Calculated properties

GaB₃N₂P₂ [P3m1]; GFN1-xTB (tight binding) (remark: doubtful: the gap is so narrow that the bands may be crossed or inverted); calculated Eg: 0.08 eV
ordered GeZr₀.₅Ti₀.₅O₃ [Fm3̄m]; DFT (PBEsol) (remark: doubtful); reciprocal of the direction-averaged inverse hole effective mass: 1.553 m_0
Sr₂NiMoO₆ [Fm3̄m], biaxial ε∥ = -2%, (001) plane; DFT (PBEsol); net spin moment: 0.20 Bohr magnetons per atom
Fe₅Co₆Pt₂Ni [P4mm], +1.5% uniaxial strain parallel to [110]; PET-OMat-S (machine-learned potential); strain energy Es: 1.444 meV/atom; stress along the uniaxial loading direction (positive for tension): 2.584 GPa
perovskite CsCdF₃; DFT (PBE); calculated Eg: 3.32 eV
FeCo₉ [Amm2], -3% uniaxial strain parallel to [010]; DFT (PBE); calculated Eg: 0.00 eV
L10 NiFe, Cmmm symmetry prior to relaxation; DFT (PBE); DOS near EF (about ±0.2 eV): 0.620 states/eV per atom; ⟨vF⟩: 4.559 10⁵ m/s; spin polarization near the Fermi level: -28.96 %; largest single-site spin moment (m_max): 2.564 Bohr magnetons [observed: Fe0.5Ni0.5 (alloy, Fm-3m): ordered moment = 2.54 μB (single crystal, for Fe, 300 K, disordered, neutron scattering)]
Fe5Co2PdNi2 [P4/mmm], at 6 GPa; DFT (PBE); DOS near EF (about ±0.2 eV): 1.129 states/eV per atom; spin polarization near the Fermi level: -74.75 %; largest single-site spin moment (m_max): 2.846 Bohr magnetons
ZrNi [P4/mmm], pressurized to 7.5 GPa; EAM (force field); volume: 14.9 Å³ per atom [observed: ZrNi (Cmcm) at ambient pressure: volume = 16.65 Å³/atom (diffraction)]
RuWO₅ [Amm2]; CHGNet 0.3.0 (machine-learned potential); volume: 13.5 Å³ per atom
Ti₂PbCN₂ [P3m1], at the lattice parameters of Ti₂SnCN₂; DFT (PBEsol) (remark: doubtful); DOS near EF (about ±0.2 eV): 0.126 states/eV per atom
HgSiNSb [P3m1]; MACE-MPA-0 (machine-learned potential); volume: 21.9 Å³ per atom